| crystal | space group | system | experiment | method | remark | result |
|---|---|---|---|---|---|---|
| cinnabar CdTe | P3121 | - | CdTe (phase not stated): band gap 1.44 eV (300 K, direct; zincblende and wurtzite not distinguished) | r²SCAN | - | calculated band gap 0.59 eV |
| cesium hexabromotungstate(IV) | Fm-3m | - | - | GGA-PBEsol | - | lowest optical phonon at the zone centre (negative if imaginary) 44.09 cm⁻¹ |
| La2SnTe | R-3m | - | - | LDA | doubtful: it includes the strain energy of another functional's geometry | energy of formation -1.19 eV/atom |
| strontium nickel silicide SrNi2Si2 | I4/mmm | - | - | MACE-MPA-0 (machine-learned potential) | - | shear modulus (Hill average) 46.58 GPa; Young's modulus (Hill average) 112.6 GPa; elastic constant C11 161.7 GPa; elastic constant C12 17.46 GPa; elastic constant C13 41.49 GPa; elastic constant C33 77.83 GPa |
| cadmium molybdenum nitride CdMoN2 | P6_3/mmc | - | - | AM05 | - | volume 11.2 Å³/atom |
| ordered AlP0.5As0.5 | P-4m2 | - | - | r²SCAN | - | lattice constant a 3.942 Å; lattice constant c 11.14 Å; density 3.067 g/cm³; mean distance to the nearest neighbour 2.406 Å; shortest distance from Al to its first shell of neighbours 2.385 Å; longest distance from Al to its first shell of neighbours 2.442 Å |
| Nb3W | Pm-3n | - | - | WC | - | density of states within about 0.4 eV of the Fermi level 1.208 states/eV per atom |
| Cs2ThCl4Br2 | C2/m | - | - | DD-r²SCANH | - | calculated band gap 7.68 eV |
| ordered BeSe0.75S0.25 | Amm2 | - | - | B1WC | - | volume 16.9 Å³/atom |
| CdHg3Zn4Se8 | P3m1 | - | - | PET-OMat-S+D3(BJ) (machine-learned potential) | - | elastic constant C44 16.88 GPa; Poisson's ratio (Hill average) 0.343; longitudinal speed of sound in a polycrystal 3.494 km/s; transverse speed of sound in a polycrystal 1.708 km/s; elastic Debye temperature 193.1 K |
| beryllium zinc sulfide BeZn4S5 | I-4m2 | +1.2% (001) biaxial strain | - | HISS | - | volume 18.6 Å³/atom |
| hafnium cobalt boride HfCo2B2 | I4/mmm | - | - | LDA | - | density of states within about 0.2 eV of the Fermi level 0.375 states/eV per atom |
| CuAuCdSnTe4 | I-4 | - | - | GGA-PBEsol | - | elastic constant C44 23.06 GPa; Poisson's ratio (Hill average) 0.350; longitudinal speed of sound in a polycrystal 3.291 km/s; transverse speed of sound in a polycrystal 1.579 km/s; elastic Debye temperature 168.6 K |
| monoclinic HfO2 | P21/c | at 2 GPa | HfO2 (P21/c) at ambient pressure: shear modulus 109.2 GPa (powder, sonic resonance at room temperature), Young's modulus 283.6 GPa (powder, sonic resonance at room temperature); HfO2 (phase not stated) at ambient pressure: Poisson's ratio 0.2 | GGA-PBEsol | - | shear modulus (Hill average) 106.0 GPa; Young's modulus (Hill average) 269.7 GPa; Poisson's ratio (Hill average) 0.272; longitudinal speed of sound in a polycrystal 5.696 km/s; transverse speed of sound in a polycrystal 3.187 km/s |
| FePSe | Pmn2_1 | - | - | GGA-PBEsol | - | longitudinal speed of sound in a polycrystal 6.903 km/s; transverse speed of sound in a polycrystal 4.221 km/s; elastic Debye temperature 572.0 K |
| Cu2InAlSe3S | P1 | - | - | LDA | - | energy of formation -0.59 eV/atom |
| ordered Rb0.5Li0.5Cl | P4/nmm | [001] axis strained uniaxially by +0.8% | - | r²SCAN | - | lowest optical phonon at the zone centre (negative if imaginary) 40.42 cm⁻¹; mean electronic relative permittivity 2.433; long-wavelength refractive index (mean over directions) 1.560; birefringence (extraordinary less ordinary index) -0.017 |
| sodium silver titanium selenide NaAg3TiSe4 | P-43m | - | - | LDA | - | energy of formation -0.60 eV/atom |
| MgCu2SiS3Se | Cm | - | - | r²SCAN | - | volume 19.4 Å³/atom |
| cobalt indium boride Co3In2B2 | Cmmm | - | - | PET-OMat-S (machine-learned potential) | without LO-TO splitting | top optical phonon 828 cm-1 |
| Y6Zn3AlGa2 intermetallic | Immm | [001] axis strained uniaxially by +1.2% | - | HISS | - | density of states within about 0.4 eV of the Fermi level 0.455 states/eV per atom; energy relative to the unstrained cell 1.318 meV/atom; uniaxial stress, positive in tension 1.463 GPa |
| La4Ge2Br3Cl | Cm | - | - | PET-MAD-S 1.6+D3(BJ) (machine-learned potential) | - | energy of formation -1.90 eV/atom |
| molybdenum platinum telluride MoPtTe4 | P-3m1 | - | - | RPA@PBEsol | doubtful: it includes the strain energy of another functional's geometry | energy of formation -0.20 eV/atom |
| Al2SSe2 | Cc | -1% biaxial strain in the (010) plane | - | HSE | - | calculated smallest direct gap 3.617 eV |
| zinc sulfide | P3m1 | +1% (11-20) biaxial strain | unstrained ZnS (F-43m): highest zone-centre phonon 278 cm⁻¹ (at 16 K, by Raman scattering) | GGA-PBEsol | without LO-TO splitting | top optical phonon 333 cm-1 |
| InCuSb | F-43m | - | - | HSE | - | lowest optical phonon at the zone centre (negative if imaginary) 99.26 cm⁻¹ |
| CaIrGaAl intermetallic | R3m | - | - | GGA-PBEsol | - | elastic Debye temperature 292.0 K |
| Ba3La4O9 | R32 | - | - | SevenNet-l3i5 (machine-learned potential) | - | shear modulus (Hill average) 32.54 GPa; Young's modulus (Hill average) 86.66 GPa; elastic constant C11 143.2 GPa; elastic constant C12 74.50 GPa; elastic constant C13 48.00 GPa; elastic constant C33 146.0 GPa |
| magnesium vanadium bromide MgV2Br6 | C2/m | - | - | HSE06+D3(BJ) | not the ground state | volume 24.8 Å³/atom |
| CsYIn2Br6 | R3 | - | - | HSE | - | energy of formation -1.58 eV/atom |
| TaNb2Si3C6 | P3m1 | - | - | PBEsol+SOC | - | density of states within about 0.4 eV of the Fermi level 0.323 states/eV per atom |
| dimanganese phosphide | P4/nmm | - | - | GGA-PBEsol | not the ground state | energy of formation -0.50 eV/atom |